Calculated properties

- ordered Ga$_{0.2}$In$_{0.8}$P$_{0.4}$As$_{0.6}$ (Imm2): HSE06 calculated band gap E$_g$ 0.82 eV
- AgZnInSe3 (Cm): PET-OMat-S (machine-learned potential) arithmetic mean of the Voigt and Reuss shear moduli 16.68 GPa, polycrystalline Young's modulus (Hill) 44.78 GPa, ν$_{VRH}$ 0.342, polycrystalline longitudinal sound velocity 3.603 km/s, v$_t$ (polycrystal) 1.765 km/s, Debye temperature from elastic wave velocities 196.4 K
- CaY$_3$Pt$_4$Cd$_2$ (C2): PET-OMAD-S (machine-learned potential) (remark: without LO-TO splitting) top zone-centre optical mode 228 cm-1
- NbCoNiAl (F$\bar{4}$3m), under uniaxial strain of -1% in the [111] direction: PBEsol (remark: without LO-TO splitting) top zone-centre optical mode 327 cm-1
- Au$_3$Ag$_2$Sn (R32), at the lattice parameters of Au$_3$In$_2$Sn: PBEsol density of states within about 0.2 eV of the Fermi energy 0.357 states/eV per atom, direction-averaged ω$_p$ 4.985 eV, bare in-plane plasma frequency ω$_p$,ab 4.983 eV, c-axis unscreened plasma energy 4.988 eV, product of resistivity and electron mean free path, averaged over directions 16.43 10⁻¹⁶ Ω m², ρ$_{0λ}$ within the basal plane 17.08 10⁻¹⁶ Ω m²
- NaSnP (P63mc): LDA calculated band gap E$_g$ 0.42 eV [lab value: band gap 0.95 eV (powder, diffuse reflectance)]
- Na$_2$Li$_4$AcScP$_4$ (C2/m): r²SCAN hole effective mass (harmonic mean over directions) 0.391 m₀, highest Gamma-point phonon wavenumber of the calculated cell 471.1 cm-1, mixing energy relative to NaLi$_2$AcP$_2$ and NaLi$_2$ScP$_2$ in the P$\bar{3}$m1 structure 56.67 meV atom⁻¹
- NiPtBr6 (R-3): PBEsol (remark: not the ground state) magnetic moment per atom 0.25 μB/atom
- LiLuPtSn (F-43m): r²SCAN lowest q = 0 optical phonon frequency ν$_{opt}$ (minus sign if imaginary) 120.3 cm-1
- EuAg$_5$ (F$\bar{4}$3m): PBEsol+U volume 19.7 Å3/atom [lab value: EuAg5 (P6/mmm): volume 21.17 Å³/atom (diffraction)]
- magnesium sulfide (P4$_2$/mnm), ε$_{biax}$ = +2% in the (110) plane: PBEsol volume 23.9 Å3/atom [lab value: unstrained MgS (Fm-3m): volume 17.61 Å³/atom (diffraction)]
- ordered SnSi$_{1.5}$Ge$_{0.5}$C$_2$ (P3m1), under uniaxial strain of +1% in the [11$\bar{2}$0] direction: r²SCAN (remark: without LO-TO splitting) top zone-centre optical mode 816 cm-1
- Ba2SrS3 (P-3m1): WC lowest q = 0 optical phonon frequency ν$_{opt}$ (minus sign if imaginary) 68.98 cm-1
- BaSr$_2$TiSn$_2$O$_9$ (P3m1): HSE06 v$_t$ (polycrystal) 4.074 km/s, Debye temperature from elastic wave velocities 572.0 K
- CdCN2 (R-3m), +0.8% biaxial strain in the (11-20) plane: SevenNet-l3i5+D3(BJ) (machine-learned potential) volume 13.5 Å3/atom [lab value: unstrained CdCN2 (R-3m): volume 13.10 Å³/atom (diffraction)]
- MgZrIn$_6$ (P4/mmm): r²SCAN phonon-limited in-plane resistivity ρ$_{ab}$ at room temperature 25.63 uOhm cm, ρ$_c$ (phonon-limited, 300 K) 22.84 uOhm cm, total EPC strength λ 0.542, electron mean free path at room temperature 6.656 nm